Calculated properties

## PtSbTe in Pmn21, no. 31
r2SCAN results
volume: 25 Å³/atom

## LuAP (LuAlO3) in R32, no. 155
PBEsol results
volume: 11 Å³/atom

## InY2RbS4 in P-6m2, no. 187, +2% isotropic strain within the (11-20) plane
PBEsol results
volume: 26 Å³/atom

## Ti4Pt4Sn3Si in Amm2
PET-OMAD-S (machine-learned potential) results
volume: 19 Å³/atom

## calcium sulfide (CaS) in P63/mmc, no. 194, -1% [11-20] uniaxial strain
BEEF-vdW results
volume: 24 Å³/atom
measured: unstrained CaS (Fm-3m): volume = 23.03 Å³/atom (diffraction)

## MgBaO2 in P3121, no. 152
PET-OMat-S (machine-learned potential) results
volume: 18 Å³/atom

## Ca3SSe2 in P-3m1, at 0.5 GPa
PET-OMat-S+D3(BJ) (machine-learned potential) results
volume: 24 Å³/atom

## ZrSi2C3 in Imm2, no. 44, -2.4% isotropic strain within the (100) plane
PET-MAD-S 1.6 (machine-learned potential) results
volume: 12 Å³/atom

## SnPd2Cu in Fm-3m, no. 225
HSE06 results
volume: 15 Å³/atom

## CuAlSeTe in Cc
SG4 results
volume: 24 Å³/atom

## AlIn4PAs4 in R3m, no. 160
r²SCAN+rVV10 results
volume: 26 Å³/atom

## aluminum phosphate (AlPO4) in P2/c, no. 13
HSE06 results
volume: 8 Å³/atom
measured: AlPO4 (P3121): volume = 12.86 Å³/atom (diffraction)

## Al4Mo2Sc in I4/mmm, no. 139
WC results
volume: 16 Å³/atom

## Al2In4AsPSb4 in C2, no. 5
PBEsol results
volume: 30 Å³/atom

## rock-salt radium selenide in Fm-3m, no. 225
LAK results
volume: 41 Å³/atom

## Al4N3P in Cm, no. 8
LDA results
volume: 12 Å³/atom

## SnAl2HgBr4 in C2/m, no. 12
PET-MAD-S 1.6 (machine-learned potential) results
volume: 34 Å³/atom

## barium gallate (BaGa2O4) in I41/a, no. 88
PBEsol results
volume: 14 Å³/atom

## PbSr3S in Pm-3m, no. 221
MACE-MPA-0+D3(BJ) (machine-learned potential) results
volume: 35 Å³/atom

## Ga3AgLa2 in Cm, no. 8
SG4 results
volume: 22 Å³/atom

## AlSiCN in P3m1, no. 156, at 8 GPa
PET-MAD-S 1.6 (machine-learned potential) results
volume: 10 Å³/atom

## Ni6Ge2Si in P-62m, no. 189, -1% isotropic strain within the (0001) plane
PBEsol results
volume: 11 Å³/atom

## beta-krypton difluoride in P42/mnm, no. 136
r²SCAN+rVV10 results
volume: 19 Å³/atom

## Al2AgCuCo4 in Cmmm, no. 65, +4.5% isotropic strain within the (001) plane
HISS results
remark: doubtful: the run may have ended in a false, metastable or unconverged electronic or spin state
volume: 14 Å³/atom